DFT results

We ran optB88-vdW on magnesium metaniobate (MgNb2O6) (P-42_1m) (remark: doubtful: it includes the strain energy of another functional's geometry) and found that its formation energy is -3.04 eV per atom. When MgNb2O6 (Pbcn) is measured, the formation enthalpy is -2576 kJ/mol, or -2.966 eV/atom (powder, DSC heat of reaction of MgO with Nb2O5).
We ran HSE06@PBE on indium monoiodide (InI) (Cmcm) and found that its computed band gap is 1.72 eV.
When InN3SiZn (Cc) is calculated with MACE-MPA-0 (machine-learned potential), the volume is 12.2 Å³ per atom.
We ran DFT-PBEsol on CrN2Nb (P4/mmm) (no spin) and found that its density of states within about 0.4 eV of the Fermi level is 0.993 states/eV per atom and its energy relative to the ferromagnetic start is 395.9 meV per Cr atom.